First-principles data

Within revPBE+D3, wurtzite indium nitride (remark: without LO-TO splitting) is found to have a highest phonon wavenumber at q = 0 (without LO–TO splitting) of 559 cm-1. As measured, InN (F-43m) has a highest zone-centre phonon of 457 cm⁻¹ (film, Raman scattering). KAsSe2 in Cc was studied in r²SCAN+D3, where its enthalpy of formation equals -0.72 eV atom⁻¹. Cd4As2I3 in Pa-3 was studied in HSE06, where its mean atomic volume equals 31.9 Å3/atom. In experiments on it, the volume is 30.46 Å³/atom (diffraction). Within revPBE+D3, Al in Fm-3m is found to have an elastic tensor component C33 of 146 GPa, an elastic tensor component C44 of 50.3 GPa and an elastic tensor component C66 of 50.3 GPa. When it is measured, the C44 is 28.5 GPa (single crystal, 293 K, ultrasonic). CsInCl3 in I4/m was studied in optB88-vdW, where its enthalpy of formation equals -1.72 eV atom⁻¹. GdCd4O(BO3)3 in Cm was studied in vdW-DF2, where its spin moment at the Gd site equals 6.79 μ_B. Within PBEsol, NiCr2O4 in Fd-3m is found to have an enthalpy of formation of -1.62 eV atom⁻¹. In the lab, it shows a formation enthalpy of -1375.7 kJ/mol (cubic, 298 K). Within LAK, La4Cu6MnS10 in P-1 is found to have a mean atomic volume of 20.5 Å3/atom. Experiment gives La4Cu6MnS10 (P-1) a volume of 19.36 Å³/atom (diffraction). rhombohedral antimony telluride in R-3m was studied in PBEsol, where its B_0 equals 37 GPa. As measured, it has a bulk modulus of 44.8 GPa (single crystal). tetragonal thallium monosulfide in I4/mcm was studied in RPBE, where its enthalpy of formation equals -0.19 eV atom⁻¹. Measurements on it find a formation enthalpy of -52.72 kJ/mol (298 K). AuBe5-type ZrNi5 was studied in vdW-DF2, where its enthalpy of formation equals -0.35 eV atom⁻¹. When it is measured, the formation enthalpy is -209.9 kJ/mol (powder, calorimetry). Within BLYP, ZrI3 (zirconium triiodide) in Pmmn (remark: it relaxed far from the starting structure) is found to have a cell parameter a of 6.887 Å, a unit-cell edge length b of 22.413 Å and a lattice parameter c of 12.932 Å. As measured, ZrI3 (Pmmn) has a = 6.679, b = 12.594, c = 7.292 Å (293 K, diffraction, on the paper's own axes). Within PBE, A15 trivanadium silicide is found to have an elastic tensor component C33 of 239 GPa, an elastic tensor component C44 of 67.9 GPa and an elastic tensor component C66 of 67.9 GPa. Experimentally, it has a C44 of 77.1 GPa (single crystal, 77 K, ultrasonic). α-tin selenide in Pnma was studied in r²SCAN+rVV10, where its energy required to separate the solid into free neutral atoms equals 3.56 eV atom⁻¹. In experiments on it, the cohesive energy is 619 kJ/mol (heats of formation). γ-silicon nitride in Fd-3m was studied in r²SCAN0, where its enthalpy of formation equals -1.19 eV atom⁻¹. Experimentally, it has a formation enthalpy of -776 kJ/mol (powder, oxide melt drop solution calorimetry). cubic SrF2 in Fm-3m was studied in PBE+D3, where its total (electronic + ionic) dielectric constant equals 7.4. Measurements on SrF2 (Fm-3m) find a static permittivity of 6.3 (fluorite, 200 K). D022 vanadium trialuminide was studied in revPBE+D3, where its enthalpy of formation equals -0.30 eV atom⁻¹. When it is measured, the formation enthalpy is -111 kJ/mol, or -0.288 eV per atom (at 298 K, by calorimetry). BaHgSe2 in Pmc2_1 was studied in HSEsol, where its cell parameter a equals 4.348 Å, its unit-cell edge length b equals 14.809 Å and its lattice parameter c equals 7.569 Å. In experiments on it, a = 4.358, b = 14.881, c = 7.59 Å (153 K, diffraction, on the paper's own axes). spinel iron chromite was studied in PBE, where its enthalpy of formation equals -1.70 eV atom⁻¹. Measurements on FeCr2O4 (Fd-3m) find a formation enthalpy of -1446 kJ/mol (298 K). Within B3LYP, trigonal selenium in P3_221 (remark: it relaxed far from the starting structure) is found to have a cell parameter a of 5.389 Å and a lattice parameter c of 4.958 Å. As measured, it has a = 4.364, c = 4.959 Å (trigonal (A8)). Co3Sn2S2 in R-3m was studied in rVV10, where its spin moment at the Co site equals 0.36 μ_B. Measurements on it find an ordered moment of 0.269 μB (rhombohedral shandite-type kagome, for Co, 2 K, neutron powder diffraction). Within PBEsol, LuRh2 Laves phase is found to have a cell parameter a of 7.374 Å. As measured, it has a = 7.355 Å (diffraction). ZrGeTe4 in Cmc21 was studied in rVV10, where its mean atomic volume equals 31.1 Å3/atom. In the lab, ZrGeTe4 (Cmc21) shows a volume of 29.04 Å³/atom (150 K, diffraction). ZnCo2O4 in Fd-3m was studied in r²SCAN+U, where its enthalpy of formation equals -1.44 eV atom⁻¹. Within DD-r²SCANH with spin-orbit coupling, KAg2PS4 in I-42m (on the r2SCAN structure) is found to have a calculated E_g (direct) of 3.27 eV. Within G0W0 and the Bethe-Salpeter equation, for the lowest exciton, which may be dark or indirect, RbInS2 in C2/c (on the r2SCAN+rVV10 structure) is found to have a calculated E_g,opt of 3.65 eV. Within r²SCAN+rVV10, D022 VPt3 is found to have a cell parameter a of 3.848 Å and a lattice parameter c of 7.879 Å. Experiment gives VPt3 (I4/mmm) a = 3.846, c = 7.796 Å. cubic perovskite calcium zirconate was studied in PBE, where its enthalpy of formation equals -3.12 eV atom⁻¹. When CaZrO3 (perovskite, Pnma) is measured, the formation enthalpy is -1766.9 kJ/mol (298.15 K). NaInSe2 in R-3m was studied in PBE, where its cell parameter a equals 4.039 Å and its lattice parameter c equals 21.173 Å. When NaInSe2 (R-3m) is measured, a = 3.972, c = 20.89 Å (diffraction). CsSbS2 in P2_1/c was studied in LAK, where its enthalpy of formation equals -0.90 eV atom⁻¹. chalcopyrite AgAlS2 in I-42d (on the r2SCAN structure) was studied in HSE06, where its calculated bandgap energy equals 3.16 eV. Experimentally, it has a band gap of 3.19 eV (single crystal, 300 K, thermoreflectance). Within RPBE, rhombohedral boron carbide is found to have an enthalpy of formation of -0.02 eV atom⁻¹. Measurements on B4C (R-3m) find a formation enthalpy of -17.1 kcal/mol (298 K).